Simulation summary

- cubic SrF2 (space group #225): r2SCAN volume 16 Å³/atom [expt.: volume 15.54 Å³/atom (diffraction)]
- GdIn2O4 (space group #166): r2SCAN volume 15 Å³/atom